According to GGA-PBEsol, tetragonal Zn2SnSe4 (space group I-4) has a computed band gap Eg of 0.73 eV.

At the DFT-LDA level, TaNb3AsP3 (space group Cm) (at 5 GPa) shows an electronic density of states near the Fermi level (within about 0.2 eV) of 0.143 states/eV per atom.

According to DFT-LDA, cubic CaMg (space group Pm-3m) has a C44 of 27.99 GPa, an isotropic Poisson ratio (VRH) of 0.277, a longitudinal wave velocity of the polycrystalline aggregate of 5.127 km s⁻¹, a speed of sound (shear waves, polycrystal) of 2.849 km s⁻¹ and an elastic Debye temperature θD of 308.4 K.

At the HSEsol level, rhombohedral Sr2Cu2Al (space group R-3m) shows a computed band gap Eg of 0.00 eV.

According to HISS, orthorhombic NbRuMo4 (space group Cmmm) has a volume of 15.3 Å³ per atom.

According to PET-OMat-S (machine-learned potential), trigonal Pt2AuTe6 (space group P-31m) has a lowest zone-centre optic mode frequency (negative when imaginary) of 53.07 cm-1.

At the r²SCAN level, trigonal Sc9Al3N2 (space group P-3m1) (P = 8 GPa) (remark: doubtful: the average over energy may be far from the value at the Fermi level itself, and can even change the other way) shows an electronic density of states near the Fermi level (within about 0.4 eV) of 0.723 states/eV per atom.

At the HSE level, InBiSSe2 (space group P3m1) shows a computed lowest direct bandgap of 1.348 eV.

According to DFT-LDA, Mn2AlB2 MAB phase (spiral magnetic structure, 120° turn angle) (remark: doubtful) has an energy difference ΔE with respect to the FM-initialised solution of -0.001 meV per Mn atom.

Measurements on MgSe (Fm-3m) find a bulk modulus of 62.8 GPa (powder, energy-dispersive X-ray diffraction under pressure). At the GGA-PBEsol level, NiAs-type MgSe shows an incompressibility of 65 GPa.

According to optPBE-vdW, trigonal NiSb4Te7 (space group P-3m1) (P = 8 GPa) (remark: doubtful: the average over energy may be far from the value at the Fermi level itself, and can even change the other way) has an electronic density of states near the Fermi level (within about 0.4 eV) of 0.461 states/eV per atom.

At the GGA-PBEsol level, monoclinic KBe2F5 (space group C2) (-1% uniaxial strain parallel to [001]) shows a strain energy per atom of 0.206 meV atom⁻¹ and an axial stress under uniaxial loading (tensile positive) of -0.210 GPa.

At the GGA-PBEsol level, rhombohedral Ti4IrNi3 (space group R-3m) shows an electronic density of states near the Fermi level (within about 0.2 eV) of 1.224 states/eV per atom, an isotropic shear modulus μ (Hill approximation) of 36.16 GPa, a VRH Young's modulus of 102.0 GPa, a C11 of 263.1 GPa, a C12 of 168.6 GPa and a C13 of 146.1 GPa.

At the PET-OMat-S (machine-learned potential) level, MnFe3 (space group P63/mmc) shows a heat of formation of 0.02 eV atom⁻¹.

According to SevenNet-l3i5 (machine-learned potential), monoclinic CrPdAu6 (space group C2/m) has a lowest zone-centre optic mode frequency (negative when imaginary) of 40.73 cm-1.

At the GGA-PBEsol level, hexagonal Hf3Nb3Ge2Si (space group P-62m) (constrained to the Ti3Nb3Ge2Si lattice) shows an electronic density of states near the Fermi level (within about 0.2 eV) of 0.486 states/eV per atom.

According to HSE12s, Ag7In (space group Pmmm) has a computed band gap Eg of 0.00 eV.

According to GGA-PBEsol, tetragonal Au2AsPO8 (space group P-4) has an a of 5.981 Å, a unit-cell edge length c of 4.407 Å, a D_calc of 6.614 g/cm3 and a ⟨dNN⟩ of 1.699 Å.

At the r²SCAN level, cubic ZrFeRh4 (space group F-43m) shows a heat of formation of -0.25 eV atom⁻¹.

At the GGA-PBEsol level, rhombohedral Zn2V3MnO8 (space group R-3m) (under biaxial strain of +1.5% in the (0001) plane) shows a computed band gap Eg of 0.00 eV.

At the vdW-DF level, tetragonal Na2ScRuO6 (space group P4/mmm) (P4/mmm chemical order, 33% hetero-pairs) shows an electronic density of states near the Fermi level (within about 0.4 eV) of 0.628 states/eV per atom and a maximum local spin moment of 0.004 Bohr magnetons.

At the r²SCAN+rVV10 level, trigonal Al3B5N5P3 (space group P3m1) shows a heat of formation of -0.33 eV atom⁻¹.

According to rVV10, orthorhombic GeTe5 (space group Cmcm) has a volume of 34.5 Å³ per atom.

According to PBEsol+D3, Rb2HgSe2 (space group C2/m) (on the lattice of Cs2HgSe2) has a computed band gap Eg of 1.43 eV.

At the r²SCAN level, tetragonal Mn2PbAl (space group P4/mmm) (constrained to the Mn2GaAl lattice) shows a net magnetic moment μ of 1.55 Bohr magnetons per atom.

At the MACE-MPA-0 (machine-learned potential) level, monoclinic MgCd2Te3 (space group Cc) shows a volume of 36.1 Å³ per atom.

At the MACE-MPA-0 (machine-learned potential) level, tetragonal Sn3CGe2 (space group P-4m2) shows an isotropic shear modulus μ (Hill approximation) of 28.03 GPa, a VRH Young's modulus of 74.29 GPa, a C11 of 109.8 GPa, a C12 of 40.11 GPa, a C13 of 58.75 GPa and a C33 of 104.0 GPa.

According to HSE06+D3(BJ), monoclinic tetrathiafulvalene (C6H4S4) (under biaxial strain of +1.5% in the (001) plane) (remark: doubtful) has an average electron effective mass of 1.41 m_0.

According to MACE-MPA-0 (machine-learned potential), tetragonal Hf6Ga2Ge (space group P4/mmm) has a heat of formation of 0.06 eV atom⁻¹.

According to HSE, trigonal MgMnH6 (space group P312) (remark: not the ground state; doubtful: it includes the strain energy of another functional's geometry) has a heat of formation of 0.19 eV atom⁻¹.

According to GGA-PBEsol, tetragonal Lu2GeO2 (space group I4/mmm) has a volume of 17.3 Å³ per atom.

According to TPSS, trigonal SrCd5P4 (space group P-3m1) (remark: doubtful: it includes the strain energy of another functional's geometry) has a heat of formation of -0.28 eV atom⁻¹.